## NaTl (Fd-3m), (001) surface, 9.3 Å film
DFT (PBEsol) results
E$_{surf}$: 0.44 J m-2

## rock-salt SnAs (Fm-3m, no. 225), substitutional Si impurity at the As site, 1-in-16 replacement
DFT (r2SCAN) results
N(E) within ~0.4 eV of E$_F$: 0.346 states/eV per atom

## TiSnS$_3$Se (P3m1, no. 156), substitutional N impurity at the S site (site 1 of 3), 1-in-12 doping, with +1.6% equibiaxial strain parallel to (0001)
optB88-vdW results
remark: doubtful: it includes the strain energy of another functional's geometry
substitution energy E$_{sub}$: 2.51 eV

## Au$_9$Cd$_3$SnPb$_2$ (R3, no. 146)
DFT (PBEsol) results
mean atomic volume: 21.2 A^3/atom

## Ba4Sn3PbS8 (P1)
PET-OMat-S (machine-learned potential) results
formation enthalpy: -1.31 eV/atom

## CaF2-type NiSi$_2$
PET-OMat-S (machine-learned potential) results
mean atomic volume: 13.3 A^3/atom
expt.: volume 13.17 Å³/atom (diffraction)

## Te$_2$As$_2$S (C2/m, no. 12)
DFT (PBE) results
wavenumber of the lowest-lying optical phonon at the Brillouin zone centre (negative if imaginary): -121.9 cm-1

## CuInF$_4$ (Cmmm, no. 65)
DFT (PBE) results
maximum atom-resolved spin moment: 0.158 μ_B

## Na$_2$Au$_2$PbGe (010) surface (Cm, no. 8), 9.3 Å slab
DFT (PBE) results
nearest-neighbor distance averaged over all atoms: 2.763 angstrom
geometric slab thickness excluding atomic radii: 7.612 angstrom
minimum atomic pair distance r$_{min}$: 2.519 angstrom

## IrCoGeSi (P21), (100) surface, 13.8 Å film
optB88-vdW results
calculated band gap: 0.00 eV

## MgInAlO$_4$ (R3m, no. 160), neutral interstitial Al, supercell size: 28 atoms, reference: pure elements
DFT (r2SCAN) results
formation energy E$_f$: 4.32 eV

## ordered Sn$_{0.375}$Si$_{0.625}$ (P1, no. 1), substitutional Al impurity at the Si site (site 4 of 5), 1-in-20 replacement
DFT (PBEsol) results
a: 4.074 angstrom
b: 7.153 angstrom
c-axis lattice parameter: 7.254 angstrom
avg. dopant–NN distance (4 neighbors): 2.558 angstrom
ΔV$_{atom}$/V$_{atom}$: 0.238 %